Simulation summary

Compound; Space group; Case; measured; Method; Remark; Result
γ-CuBr; #216; -; highest zone-centre phonon = 138 cm⁻¹ (single crystal, 80 K, Raman); SCAN; without LO-TO splitting; highest-frequency Γ mode without LO–TO splitting 126 1/cm
ZnWO4; P2/c; -; bulk modulus = 145 GPa (wolframite, powder, high-pressure x-ray diffraction); r2SCAN+D4; -; bulk modulus K 166 GPa
tetragonal BaTiO₃; #99; based on the r2SCAN crystal structure; smallest direct gap = 3.05 eV (298 K, optical absorption); DD-r2SCANH with spin-orbit coupling; -; calculated minimum direct band gap 4.18 eV
zinc-blende InAs; #216; -; formation enthalpy = -58.6 kJ/mol (298 K); RPBE; -; formation enthalpy -0.23 eV atom⁻¹
skutterudite CeFe₄P₁₂; -; -; -; RPBE; -; Ce spin moment 0.00 Bohr magnetons
monazite CePO₄; -; -; -; r2SCAN0; -; Ce spin moment 0.96 Bohr magnetons
matlockite-type BaClF; #129; -; -; rev-vdW-DF2; -; "longitudinal sound speed cl 4.02 km/s; S-wave velocity VS 2.13 km/s; Debye temperature 248 K"
reedmergnerite (NaSi₃BO₈); -; -; a = 7.839, b = 12.373, c = 6.807 Å (triclinic feldspar, B ordered in T1o, single crystal, 300 K, C-1 setting, single-crystal X-ray diffraction, on the paper's own axes); PBE0; -; "unit-cell edge length a 6.826 angstrom; lattice parameter b 7.229 angstrom; lattice constant c 7.464 angstrom; interaxial angle alpha 115.00 °; crystallographic angle β 100.80 °; interaxial angle gamma 106.98 °"
Pd₃P₂S₈; #164; -; a = 6.836, c = 7.239 Å (trigonal, single crystal); PBEsol; -; "unit-cell edge length a 6.940 angstrom; lattice constant c 7.264 angstrom"
gamma-CuI; F-43m; -; C11 = 45.1 GPa (sphalerite), C12 = 30.7 GPa (sphalerite); r2SCAN+D3; -; "shear modulus (isotropic average) 15.8 GPa; effective isotropic Young modulus Y 42.5 GPa; Poisson's ratio of a randomly oriented polycrystal 0.349; C11 58.8 GPa; C12 40.9 GPa; C13 40.9 GPa"
Cs₂AgF₄; #64; -; -; revPBE+D3; -; formation enthalpy -2.05 eV atom⁻¹
alpha-Na₂B₄O₇; #2; -; formation enthalpy = -777.7 kcal/mol (298 K, crystalline); HSE06; -; formation enthalpy -2.46 eV atom⁻¹
K₃SmGa₃B₁₂S₁₂I; #182; -; -; r2SCAN+D4; -; formation enthalpy -0.93 eV atom⁻¹
Mo2S3; P21/m; -; formation enthalpy = -387 kJ/mol (298 K); LAK; -; formation enthalpy -0.79 eV atom⁻¹
Nd₃Ni₁₃B₂; #191; -; -; LAK; 4f moments left out; Ni spin moment 0.77 Bohr magnetons
CsSbSe₂; #14; structure relaxed with r2SCAN+rVV10; -; G0W0 from r2SCAN; -; calculated minimum direct band gap 2.62 eV
tolbachite (CuCl₂); #12; -; formation enthalpy = -220.1 kJ/mol, or -0.7604 eV/atom (298 K); BLYP; it relaxed far from the starting structure; formation enthalpy -0.62 eV atom⁻¹
LaB₆; #221; -; formation enthalpy = -400 kJ/mol (cubic hexaboride); PBE+D3; -; formation enthalpy -0.58 eV atom⁻¹
calcite CaCO₃; -; -; shear modulus = 32.8 GPa (calcite, aggregate average from elastic constants), Young's modulus = 88.3 GPa (polycrystal, 298 K, pressed powder compact, extrapolated to zero porosity, four-point beam flexure), Poisson's ratio = 0.31 (calcite), C11 = 148.06 GPa (calcite, single crystal, 300 K), C12 = 53.9 GPa (calcite), C13 = 54.64 GPa (calcite, single crystal, 300 K); revTPSS; -; "shear modulus (isotropic average) 31.9 GPa; effective isotropic Young modulus Y 83.8 GPa; Poisson's ratio of a randomly oriented polycrystal 0.315; C11 148 GPa; C12 58.7 GPa; C13 54.3 GPa"
Ce₃Al; #194; -; -; PBE0; -; Ce spin moment 1.20 Bohr magnetons
1T-CrTe2; P-3m1; -; -; vdW-DF-cx; -; volume 24.7 Å3/atom
MnB₄; #14; -; -; SCAN; -; formation enthalpy -0.20 eV atom⁻¹
Nd₁₀OSe₁₄; #142; -; -; PBE0; -; formation enthalpy -2.28 eV atom⁻¹
olivine Tm₂ZnS₄; -; -; a = 13.308, b = 7.769, c = 6.285 Å (diffraction, on the paper's own axes); r2SCAN+rVV10; -; "unit-cell edge length a 13.243 angstrom; lattice parameter b 7.714 angstrom; lattice constant c 6.236 angstrom"